* triclinic YLu3S8 (P1): r²SCAN lowest ω_opt(Γ) (< 0 if imaginary) 66.74 1/cm, one-third of the trace of the high-frequency dielectric tensor 6.412, n_∞ (orientational average) 2.532
* trigonal Zn3Ga3Si2TaO14 (P321): r²SCAN (remark: without LO-TO splitting) highest phonon wavenumber at q = 0 (without LO–TO splitting) 1023 1/cm
* ScTaN2O (Pmc21): r²SCAN ρ_calc 7.434 g/cc, avg. NN distance r_NN 2.003 Å, lattice parameter a 3.812 Å, unit-cell parameter b 5.566 Å, lattice constant c 5.683 Å, average distance from the Sc site to its 6 nearest neighbors 2.309 Å
* rhombohedral Cd2Zn2S3Te (R3m), -1% (0001) biaxial strain: GGA-PBEsol (remark: without LO-TO splitting) highest phonon wavenumber at q = 0 (without LO–TO splitting) 328 1/cm
* rhombohedral SrAgZnGa (R3m): GGA-PBEsol lowest ω_opt(Γ) (< 0 if imaginary) 52.28 1/cm, phonon-induced electrical resistivity parallel to the basal plane at 300 K 22.23 micro-ohm cm, c-axis ρ_e-ph at 300 K 83.11 micro-ohm cm, electron-phonon coupling strength λ 0.617, electronic mean free path at T = 300 K 5.352 nm
* tetragonal Li2GeMoN4 (I-4), (001) plane strained biaxially by +2%, remaining dimensions unchanged: GGA-PBEsol (remark: without LO-TO splitting) highest phonon wavenumber at q = 0 (without LO–TO splitting) 904 1/cm
* rhombohedral NaLuSb2O6 (R3): r²SCAN+D3(BJ)-ATM (remark: without LO-TO splitting) highest phonon wavenumber at q = 0 (without LO–TO splitting) 688 1/cm
* orthorhombic La4P3Sb (Cmmm): PET-OMat-S (machine-learned potential) heat of formation -1.47 eV atom⁻¹
* monoclinic Be2Cd2ZnHgS6 (Cm), shear strain of +2.25% between the [100] and [010] directions: GGA-PBEsol E_strain 0.560 meV per atom, shear stress component 0.396 GPa
* In3Ga2P4As (Imm2), -1.5% biaxial strain in the (001) plane: GGA-PBEsol (remark: without LO-TO splitting) highest phonon wavenumber at q = 0 (without LO–TO splitting) 353 1/cm
* orthorhombic V2Ru5Ir (Amm2): r²SCAN mean atomic volume 13.5 Å³/atom
* orthorhombic InGaNAs (Pmn2_1): optPBE-vdW heat of formation -0.11 eV atom⁻¹
* H2HgNCl (Pmma), -0.5% uniaxial strain along [010]: SCAN+rVV10 mean atomic volume 14.9 Å³/atom
* orthorhombic TaF4 (Fmmm): vdW-DF2 D(E) averaged from about 0.4 eV below to about 0.4 eV above E_F 0.605 states/eV per atom
* cubic LiTiRhPb (F-43m), P = 2.5 GPa: HLE16 optical birefringence (extraordinary minus ordinary) 0.000
* SrCaBr4 (Cmmm): GGA-PBEsol heat of formation -2.21 eV atom⁻¹
* AlAsO4 (F-43m): GGA-PBEsol bulk modulus B 108 GPa; vs experimental value: AlAsO4 (low-quartz type, P3121): bulk modulus = 36 GPa (single crystal, single-crystal X-ray diffraction in diamond-anvil cell)
* tetragonal InBSb2 (P-4m2): WC D(E) averaged from about 0.2 eV below to about 0.2 eV above E_F 0.122 states/eV per atom
* monoclinic LiH2I (P2_1/m): rVV10 (remark: doubtful) harmonic mean of the directional hole effective masses 0.721 mₑ
* trigonal Ti4Ga2CN (P-3m1): SCAN+rVV10 (remark: doubtful: it includes the strain energy of another functional's geometry) heat of formation -1.14 eV atom⁻¹
* orthorhombic TiSO (P2_12_12): r²SCAN+rVV10 (remark: without LO-TO splitting) highest phonon wavenumber at q = 0 (without LO–TO splitting) 591 1/cm
* CsKPdGe2 (P-6m2), +2% biaxial strain in the (10-10) plane: r²SCAN (remark: without LO-TO splitting) highest phonon wavenumber at q = 0 (without LO–TO splitting) 367 1/cm
* trigonal WTiS3Te (P3m1): LDA (remark: doubtful: it includes the strain energy of another functional's geometry) heat of formation -0.92 eV atom⁻¹
* tetragonal HfGe2SiO8 (I-4m2): PET-OMat-S (machine-learned potential) lowest ω_opt(Γ) (< 0 if imaginary) 83.19 1/cm
* monoclinic InGa2PSb2 (Cm): PET-MAD-S 1.6 (machine-learned potential) lowest ω_opt(Γ) (< 0 if imaginary) 52.33 1/cm, average lattice thermal conductivity at 300 K 12.13 W/(m K), average κ_L at 300 K (isotopically pure) 12.27 W/(m K)
* tetragonal LiGdPtGe2 (I-4m2): GGA-PBEsol bulk modulus B 105 GPa
* monoclinic Si3GeC6 (Cm), -1.5% (100) biaxial strain: GGA-PBEsol E_strain 7.048 meV per atom, mean in-plane normal stress in the tension-positive convention -7.682 GPa
* orthorhombic Ag2SiS3 (Imm2): PET-MAD-S 1.6 (machine-learned potential) mean atomic volume 21.1 Å³/atom
* cubic ScRhCuAl (F-43m): HSE (remark: without LO-TO splitting) highest phonon wavenumber at q = 0 (without LO–TO splitting) 287 1/cm
* triclinic AgSbAsF12 (P1): HSE06+D3(BJ) calculated band gap 0.00 eV
* stannite Cu2MnSnS4 (I-42m), +1% biaxial strain in the (110) plane: GGA-PBEsol lowest ω_opt(Γ) (< 0 if imaginary) 72.61 1/cm
* Rb2LaScS4 (P-3m1), on the lattice of Rb2YScS4: r²SCAN (remark: without LO-TO splitting) highest phonon wavenumber at q = 0 (without LO–TO splitting) 341 1/cm